At the r²SCAN+U level, Mg2MnWO6 (No. 146) shows a mass per unit volume of 5.87 g cm⁻³ and a ΔE vs. competing phases of 20 meV/atom. According to r²SCAN+rVV10, Na3ThCl7 (P63mc) has a mass per unit volume of 3.31 g cm⁻³, a ΔE vs. competing phases of 43 meV/atom and an E_coh of 4.03 eV atom⁻¹. At the hybrid DFT (HSE06) level, MnVO4 (Pnc2) shows a calculated band gap Eg of 0.00 eV. At the HSE06 with spin-orbit coupling level, Li2SiAs2 (I-42d) shows a calculated band gap Eg of 1.89 eV. At the r²SCAN+U+V level, NaV2F6 (No. 136) (element: V) shows an average Hubbard interaction ⟨U⟩ by the linear-response (LR) method at the r2SCAN level of 5.62 eV and a metal–ligand ⟨V⟩ (LR, r2SCAN) of 1.33 eV. At the r²SCAN+rVV10 level, Rb2WCl6 (No. 139) shows a magnetic moment of 0.00 Bohr magnetons per atom. According to DFT (r2SCAN), CsReO2F4 (No. 8) has a high-frequency dielectric constant ε∞ (r2SCAN) of 2.44. According to r²SCAN+U+rVV10, NaMnSnO4 (Pnma) has an E_f of -1.99 eV atom⁻¹. According to DFT (r2SCAN), Li2Gd3Mg13Ru2 (No. 123) (remark: the magnetic order is undecided) has a saturation magnetisation μ_0M_s of 0.56 T, an absolute value of the spin polarization at EF of 7 % and an energy change from FM to the most stable non-FM ordering of 0.0 meV per magnetic atom. At the r²SCAN+U level, KNa2FeF6 (No. 225) (remark: the magnetic order is undecided) shows a maximum local magnetic moment of 4.08 μ_B, a saturation magnetisation μ_0M_s of 0.00 T and an energy change from FM to the most stable non-FM ordering of 0.0 meV per magnetic atom. At the DFT-PBE level, MgGa4 (I4/m) shows a V/N of 19.0 Å3/atom. According to r²SCAN+D4, Si3Br2Cl5 (No. 2) has a calculated band gap Eg of 2.31 eV. At the DFT (r2SCAN) level, Li4Zn3Pb (No. 122) shows a V/N of 15.9 Å3/atom. At the G0W0@r²SCAN level, α-titanium nitride bromide shows a calculated direct–fundamental quasiparticle gap difference (G₀W₀, electron–hole interaction neglected) of 0.00 eV. At the r²SCAN+U level, Li2Ni3Fe2O7 (No. 8) shows a mass per unit volume of 5.47 g cm⁻³ and a ΔE vs. competing phases of 9 meV/atom. At the DFT (r2SCAN) level, LiCoAlH5 (Imm2) (no spin) shows an E_f of -0.17 eV atom⁻¹. According to r²SCAN+D4, NbI5 (P-1) has an E_f of -0.54 eV atom⁻¹. Experimentally, NbI5 (phase not stated) has a formation enthalpy of -268.6 kJ/mol (298 K). According to DFT (r2SCAN), rock-salt strontia has a mass per unit volume of 5.01 g cm⁻³, a ΔE vs. competing phases of -830 meV/atom and an E_coh of 5.29 eV atom⁻¹. Measurements on it find a density of 5.009 g/cm³ (rock salt, polycrystal) and a cohesive energy of 240 kcal/mol. According to DFT (r2SCAN), EuAuSi (No. 109) has a V/N of 22.8 Å3/atom. At the DFT (r2SCAN) level, BaPa2O6 (No. 164) shows a high-frequency dielectric constant ε∞ (r2SCAN) of 4.84. According to DFT-PBE, ScPtAuIn (No. 216) has a mass per unit volume of 12.20 g cm⁻³, a ΔE vs. competing phases of 41 meV/atom, an E_coh of 4.51 eV atom⁻¹ and a total DOS at the Fermi energy of 0.49 per eV per atom. According to PBEsol+DMFT at 600 K with a fixed double counting, FeIrGe (F-43m) (double counting: fixed, kelvin: 600) has a smaller of the magnetic-ion shares of the valence and conduction band edge states in DMFT, taken as 0 when no gap exists or a wide band sets it of 0.0 %. At the DFT (r2SCAN) level, MnOs (Pmma) shows a maximum local magnetic moment of 3.20 μ_B, a saturation magnetisation μ_0M_s of 0.00 T, an absolute value of the spin polarization at EF of 0.0 % and an energy change from FM to the most stable non-FM ordering of -15 meV per magnetic atom. According to DFT-PBE, FeCoP (No. 216) has an E_f of -0.26 eV atom⁻¹. At the DFT (r2SCAN) level, V2PO4F (No. 9) shows a maximum local magnetic moment of 2.13 μ_B, a saturation magnetisation μ_0M_s of 0.00 T and an energy change from FM to the most stable non-FM ordering of -177.1 meV per magnetic atom. According to DFT (r2SCAN), copper monosulfide (No. 166) has a V/N of 17.3 Å3/atom. When CuS (P63/mmc) is measured, the volume is 16.97 Å³/atom (diffraction). According to r²SCAN+rVV10, CoFeSe4 (No. 14) has a V/N of 16.3 Å3/atom. According to r²SCAN+rVV10, AgHg2GaSe4 (No. 121) has an E_f of -0.37 eV atom⁻¹. At the DFT (r2SCAN) level, MgCu (Pm-3m) shows a bulk modulus B of 77 GPa. According to DFT (r2SCAN), caesium chromate (No. 164) has a V/N of 22.2 Å3/atom. In experiments on Cs2CrO4 (Pnma), the volume is 20.71 Å³/atom (diffraction). According to DFT (r2SCAN), LiMnB4 (No. 191) has a maximum local magnetic moment of 2.67 μ_B, a saturation magnetisation μ_0M_s of 0.00 T, an absolute value of the spin polarization at EF of 0.0 % and an energy change from FM to the most stable non-FM ordering of -1 meV per magnetic atom. According to hybrid DFT (HSE06), Sm2MnReO6 (No. 14) (remark: 4f levels left out) has a calculated band gap Eg of 2.35 eV.